compound  symmetry  functional  V/N [Å3/atom]  experiment
Zn$_{2}$SiO$_{4}$  R$\bar{3}$, No. 148  HSE06  12.5  volume 12.42 Å³/atom (diffraction)